{"compound": "HgTl2PbCl4", "space_group": "C2/m", "method": "r2SCAN", "volume per atom [Å3/atom]": 31.1}
{"compound": "orthorhombic ruthenium diboride", "method": "rev-vdW-DF2", "volume per atom [Å3/atom]": 9.0, "lab value": "volume 8.97 Å³/atom (diffraction)"}
{"compound": "TaNb2N3", "space_group": "P-62c", "method": "HISS", "volume per atom [Å3/atom]": 11.1}
{"compound": "Tl2HSBr", "space_group": "P4mm", "method": "PET-OMat-S (machine-learned potential)", "volume per atom [Å3/atom]": 28.4}
{"compound": "In3Al2P3As2", "space_group": "R3m", "system": "at 1.5 GPa", "method": "r2SCAN+SOC", "volume per atom [Å3/atom]": 24.1}
{"compound": "BaLaAu2Sn2", "space_group": "P-3m1", "method": "PBEsol", "volume per atom [Å3/atom]": 27.6}
{"compound": "CsBi2F7", "space_group": "Cmmm", "system": "+0.75% uniaxial strain along [001]", "method": "r2SCAN", "volume per atom [Å3/atom]": 19.7}
{"compound": "BeZnTeSe", "space_group": "Cc", "method": "LDA", "volume per atom [Å3/atom]": 21.4}
{"compound": "cadmium(II) selenide", "space_group": "P3_121", "method": "r2SCAN", "volume per atom [Å3/atom]": 25.7, "lab value": "CdSe (P63mc): volume 28.05 Å³/atom (diffraction)"}
{"compound": "Y2AgSn", "space_group": "Fm-3m", "method": "AM05", "volume per atom [Å3/atom]": 24.3}
{"compound": "In4BiSb3", "space_group": "P-43m", "system": "+1.6% uniaxial strain along [001]", "method": "r2SCAN", "volume per atom [Å3/atom]": 36.2}
{"compound": "TaNi3", "space_group": "Pm-3n", "method": "r2SCAN-L", "volume per atom [Å3/atom]": 12.5, "lab value": "TaNi3 (Pmmn): volume 12.22 Å³/atom (diffraction)"}
{"compound": "GeSi5C5Sn", "space_group": "P3m1", "system": "at 5 GPa", "method": "r2SCAN", "volume per atom [Å3/atom]": 12.3}
{"compound": "ZnGe4O9", "space_group": "C2", "method": "HISS", "volume per atom [Å3/atom]": 11.3}
{"compound": "Co3Ir", "space_group": "P-6m2", "method": "MACE-MPA-0 (machine-learned potential)", "volume per atom [Å3/atom]": 12.1}
{"compound": "BaZrAs2", "space_group": "P63/mmc", "method": "HSE06", "volume per atom [Å3/atom]": 26.5}
{"compound": "WCo", "space_group": "Pmma", "method": "HSE06", "volume per atom [Å3/atom]": 12.7}
{"compound": "YCuTe2", "space_group": "P-3m1", "method": "PBEsol", "volume per atom [Å3/atom]": 24.6}
{"compound": "NaCaAt3", "space_group": "P6_3/mmc", "system": "at 3 GPa", "method": "LAK", "volume per atom [Å3/atom]": 41.8}
{"compound": "MgCdZnSe3", "space_group": "P1", "method": "PBEsol", "volume per atom [Å3/atom]": 25.4}
{"compound": "ordered Hf0.5Zr1.5Hg", "space_group": "P4mm", "method": "HISS", "volume per atom [Å3/atom]": 22.2}
{"compound": "wurtzite boron monoarsenide", "space_group": "P6_3mc", "system": "at 8 GPa", "method": "PET-OMAD-S+D3(BJ) (machine-learned potential)", "volume per atom [Å3/atom]": 12.7, "lab value": "BAs (F-43m) at ambient pressure: volume 13.63 Å³/atom (diffraction)"}
{"compound": "C2H2O4", "space_group": "P21/c", "system": "at 4 GPa", "method": "MACE-MPA-0+D3(BJ) (machine-learned potential)", "volume per atom [Å3/atom]": 8.9, "lab value": "C2H2O4 (P21/c) at ambient pressure: volume 9.70 Å³/atom (228 K, diffraction)"}
{"compound": "CdZn3Te4", "space_group": "P-4m2", "system": "+0.8% biaxial strain in the (001) plane", "method": "r2SCAN", "volume per atom [Å3/atom]": 30.4}